TiO2-II was studied in PBEsol (remark: without LO-TO splitting), where its highest phonon wavenumber at q = 0 (without LO–TO splitting) equals 806 cm^-1. When TiO2 (rutile, P42/mnm) is measured, the highest zone-centre phonon is 826 cm⁻¹ (Raman-active B2g mode). Hg3 S1 Se2 in I-4m2 was studied in Stillinger-Weber (force field) (remark: without LO-TO splitting), where its highest phonon wavenumber at q = 0 (without LO–TO splitting) equals 337 cm^-1. calcite-type InBO3 was studied in PBEsol (remark: without LO-TO splitting), where its highest phonon wavenumber at q = 0 (without LO–TO splitting) equals 1222 cm^-1. ordered Zr0.375Ti0.625Si in Pmm2 was studied in PET-OMAD-S (machine-learned potential) (remark: without LO-TO splitting), where its highest phonon wavenumber at q = 0 (without LO–TO splitting) equals 395 cm^-1. Within PBE, Al1 Ga2 N4 Y1 in Cm (remark: without LO-TO splitting) is found to have a highest phonon wavenumber at q = 0 (without LO–TO splitting) of 644 cm^-1. cubic Li3Bi in Fm-3m (under biaxial strain of +2.4% in the (001) plane, other dimensions fixed) was studied in PBE+D3(BJ) (remark: without LO-TO splitting), where its highest phonon wavenumber at q = 0 (without LO–TO splitting) equals 328 cm^-1. Within r2SCAN, Al2 Ru1 in I4/mmm (remark: without LO-TO splitting) is found to have a highest phonon wavenumber at q = 0 (without LO–TO splitting) of 452 cm^-1. Al2 Ga1 N1 P2 in Imm2 was studied in PBEsol (remark: without LO-TO splitting), where its highest phonon wavenumber at q = 0 (without LO–TO splitting) equals 527 cm^-1. ordered Sn0.25Ge0.125Si0.625 in Cm was studied in PBE (remark: without LO-TO splitting), where its highest phonon wavenumber at q = 0 (without LO–TO splitting) equals 428 cm^-1. Within PBEsol, Fe1 O1 in Fm-3m (remark: without LO-TO splitting) is found to have a highest phonon wavenumber at q = 0 (without LO–TO splitting) of 273 cm^-1. Experiment gives Fe1 O1 (Fm-3m) a highest zone-centre phonon of 320 cm⁻¹ (rock salt, inelastic neutron scattering). Within PET-MAD-S 1.6 (machine-learned potential), Au2 In1 Pd1 in P4/mmm (biaxially strained by -3% in the (001) plane) (remark: without LO-TO splitting) is found to have a highest phonon wavenumber at q = 0 (without LO–TO splitting) of 174 cm^-1. Co2 Ni1 Rh1 in R-3m was studied in MACE-MPA-0 (machine-learned potential) (remark: without LO-TO splitting), where its highest phonon wavenumber at q = 0 (without LO–TO splitting) equals 247 cm^-1. Within GFN1-xTB (tight binding), beta-tin Si ([110] axis strained uniaxially by +1.2%) (remark: without LO-TO splitting) is found to have a highest phonon wavenumber at q = 0 (without LO–TO splitting) of 285 cm^-1. As measured, unstrained Si (diamond, Fd-3m) has a highest zone-centre phonon of 520.2 cm⁻¹ (single crystal, 298 K, Raman scattering). Within PET-OMat-S (machine-learned potential), Fe4PtNi3 in C2/m (remark: without LO-TO splitting) is found to have a highest phonon wavenumber at q = 0 (without LO–TO splitting) of 286 cm^-1. Within LDA, GaN in Fmm2 (remark: without LO-TO splitting) is found to have a highest phonon wavenumber at q = 0 (without LO–TO splitting) of 746 cm^-1. As measured, GaN (F-43m) has a highest zone-centre phonon of 552 cm⁻¹. Within PBEsol, Sc3InAl2N6 in Cm (+0.75% biaxial strain in the (001) plane) (remark: without LO-TO splitting) is found to have a highest phonon wavenumber at q = 0 (without LO–TO splitting) of 692 cm^-1. Within PET-MAD-S 1.6 (machine-learned potential), C1 N1 V1 W1 in Pmn21 (remark: without LO-TO splitting) is found to have a highest phonon wavenumber at q = 0 (without LO–TO splitting) of 739 cm^-1. Within PET-OMat-S (machine-learned potential), Al2 Nb1 Rh4 Ti1 in Pmm2 (remark: without LO-TO splitting) is found to have a highest phonon wavenumber at q = 0 (without LO–TO splitting) of 354 cm^-1. Mo1 Se1 Te1 in P-6m2 was studied in SevenNet-l3i5+D3(BJ) (machine-learned potential) (remark: without LO-TO splitting), where its highest phonon wavenumber at q = 0 (without LO–TO splitting) equals 325 cm^-1. Within PBE, Ti2CdN2 in P4mm (remark: without LO-TO splitting) is found to have a highest phonon wavenumber at q = 0 (without LO–TO splitting) of 609 cm^-1. defect chalcopyrite CdIn2Te4 (constrained to the CdGa2Te4 lattice) was studied in PBE (remark: without LO-TO splitting), where its highest phonon wavenumber at q = 0 (without LO–TO splitting) equals 179 cm^-1. Measurements on unstrained CdIn2Te4 (I-42m) find a highest zone-centre phonon of 169 cm⁻¹ (infrared reflectivity). Within PBEsol, Hf1 Pt1 Si1 in F-43m (constrained to the TiPtSi lattice) (remark: without LO-TO splitting) is found to have a highest phonon wavenumber at q = 0 (without LO–TO splitting) of 319 cm^-1. Within PBE, Fe3 Mn1 in Pm-3m (biaxially strained by +1% in the (001) plane) (remark: doubtful; without LO-TO splitting) is found to have a highest phonon wavenumber at q = 0 (without LO–TO splitting) of 203 cm^-1. Within r2SCAN, Fe2 Mn1 in P-3m1 (remark: without LO-TO splitting) is found to have a highest phonon wavenumber at q = 0 (without LO–TO splitting) of 296 cm^-1.